{"compound": "rhombohedral Bi2Ge3Te6", "space_group": "R-3m", "system": "compare: mixture", "method": "RPBE", "GGA-RPBE atomic volume [Å³ per atom]": 35.70, "E_form (GGA-RPBE) [eV per atom]": -0.133, "lab value": "formation enthalpy -266.9 kJ/mol (powder, 298 K, EMF of concentration cells); Bi2Ge3Te6 (R3m): volume 28.37 Å³/atom (diffraction)"}
{"compound": "cubic bismuth monotelluride (BiTe)", "space_group": "Fm-3m", "method": "DFT (PBE)", "volumetric mass density [g/cm^3]": 8.13, "formation energy ΔE_cp relative to the most competing phases [meV/atom]": 132, "cohesive energy [eV per atom]": 2.55, "electronic density of states at the Fermi level N(E_F) [per eV per atom]": 0.77, "lab value": "BiTe (tsumoite, P-3m1): density 8.16 g/cm³ (natural mineral, directly measured)"}
{"compound": "hexagonal ScMnGa", "space_group": "P-62m", "method": "DFT (r2SCAN)", "total magnetic moment per atom [Bohr magnetons per atom]": 0.0}
{"compound": "tetragonal RbMg4Sb3", "space_group": "P4/mmm", "method": "hybrid DFT (HSE06)", "calculated minimum direct band gap [eV]": 1.60}
{"compound": "monoclinic osmium dioxide (OsO2)", "space_group": "P21/c", "method": "DFT (r2SCAN)", "enthalpy of formation [eV per atom]": -1.0, "lab value": "OsO2 (P42/mnm): formation enthalpy -1.018 eV/atom (298 K, Kubaschewski thermochemical tables)"}
{"compound": "cubic LuPd3S4", "space_group": "Pm-3n", "method": "DFT (PBE)", "enthalpy of formation [eV per atom]": -0.8}
{"compound": "orthorhombic RbMnCrF6", "space_group": "Imma", "method": "DFT (PBE)", "enthalpy of formation [eV per atom]": -2.6}
{"compound": "rhombohedral Li2SiTeO6", "space_group": "R3", "method": "hybrid DFT (HSE06)", "calculated bandgap [eV]": 4.4}
{"compound": "LiFe(AsO4)Cl", "space_group": "P21/m", "system": "element: Li", "method": "r2SCAN+U", "energy relative to competing phases after complete removal of lithium [meV/atom]": 183}
{"compound": "hexagonal Lu3Co2In4", "space_group": "P-6", "method": "DFT (r2SCAN)", "maximum on-site magnetic moment [μB]": 1.43, "μ_0M_s [T]": 0.00, "abs(P(E_F)) [%]": 0.0, "energy advantage of parallel spin alignment over the best alternative arrangement [meV per magnetic atom]": -24}
{"compound": "orthorhombic Na2BaCdP2", "space_group": "Pmc21", "method": "r2SCAN+rVV10", "bulk modulus [GPa]": 39}
{"compound": "orthorhombic dicobalt phosphide", "method": "DFT (r2SCAN)", "maximum on-site magnetic moment [μB]": 1.23, "μ_0M_s [T]": 0.00, "abs(P(E_F)) [%]": 0.0, "energy advantage of parallel spin alignment over the best alternative arrangement [meV per magnetic atom]": -29}
{"compound": "monoclinic KYSiSe4", "space_group": "P21", "method": "r2SCAN+rVV10", "total magnetic moment per atom [Bohr magnetons per atom]": 0.0}
{"compound": "HgCdSe2", "space_group": "Pna21", "method": "r2SCAN+rVV10", "enthalpy of formation [eV per atom]": -0.5}
{"compound": "tetragonal Na2Hg2MnS4", "space_group": "P42/n", "method": "DFT (PBE)", "maximum on-site magnetic moment [μB]": 4.10, "μ_0M_s [T]": 0.00, "energy advantage of parallel spin alignment over the best alternative arrangement [meV per magnetic atom]": -4}
{"compound": "CuV2O6", "space_group": "P-1", "method": "DFT (PBE)", "volumetric mass density [g/cm^3]": 3.54, "formation energy ΔE_cp relative to the most competing phases [meV/atom]": -7, "cohesive energy [eV per atom]": 5.60}
{"compound": "cubic cesium tellurium iodide (Cs2TeI6)", "space_group": "Fm-3m", "method": "DFT (PBE)", "enthalpy of formation [eV per atom]": -0.8}
{"compound": "V2TeSeI2", "space_group": "Imm2", "method": "hybrid DFT (HSE06)", "calculated minimum direct band gap [eV]": 0.98}
{"compound": "orthorhombic Cu2NiO3", "space_group": "Pmmn", "method": "DFT (r2SCAN)", "atomic volume [Å³ per atom]": 10}
{"compound": "monoclinic Pb2MgTeO6", "space_group": "C2/m", "method": "DD-r2SCANH with spin-orbit coupling", "calculated bandgap [eV]": 4.4}
{"compound": "monoclinic RbMn2I5", "space_group": "C2", "method": "DFT (r2SCAN)", "atomic volume [Å³ per atom]": 43}
{"compound": "LiBC", "space_group": "P63/mmc", "method": "AFQMC on cohesion (against r2SCAN)", "change in cohesive energy on going from DFT to auxiliary-field QMC [eV per atom]": -0.09}
{"compound": "hexagonal RbMnH3", "space_group": "P63/mmc", "method": "DFT (r2SCAN)", "maximum on-site magnetic moment [μB]": 3.54, "μ_0M_s [T]": 0.00, "energy advantage of parallel spin alignment over the best alternative arrangement [meV per magnetic atom]": -32}
{"compound": "CuAu-ordered copper indium telluride", "method": "DFT (r2SCAN)", "calculated minimum direct band gap [eV]": 0.31, "lab value": "CuInTe2 (I-42d): band gap 0.96 eV"}